Simulation summary

Within DFT-r2SCAN, tetragonal CuMn2NaAs2 [P4/nmm] is found to have a density of 5.19 g/cm³, an energy above competing phases of 46 meV/atom and a cohesive energy of 3.31 eV/atom.
cubic BiAuPd2 [Fm-3m] was studied in DFT-r2SCAN, where its theoretical band gap equals 0.0 eV.
Within r2SCAN+rVV10, strontianite (SrCO3) [Pnma] is found to have a volume of 13 Å³ per atom. Experimentally, SrCO3 (Pnma) has a volume of 12.95 Å³/atom (diffraction).
Within DFT-HSE06, K2TeI6 [P21/c] is found to have a theoretical band gap of 2.2 eV. When K2TeI6 (P21/c) is measured, the optical gap is 1.38 eV (optical).
Within a study of an altermagnet's splitting in HSE06 (with r2SCAN+rVV10's k-mesh correction), orthorhombic ReBr2Cl2 [Fdd2] is found to have a mean altermagnetic splitting in HSE06 of 0.054 eV.
Within r2SCAN+rVV10, Cs2Ag2CrSe4 [Ibam] is found to have a formation energy of -0.8 eV per atom.
Within an optimally tuned hybrid with spin-orbit coupling, beta-NaFeO2-type CdGeN2 is found to have a theoretical band gap of 2.4 eV.
layered antiperovskite Li7O2Br3 was studied in DFT-r2SCAN, where its density equals 3.18 g/cm³, its energy above competing phases equals 23 meV/atom and its cohesive energy equals 3.56 eV/atom.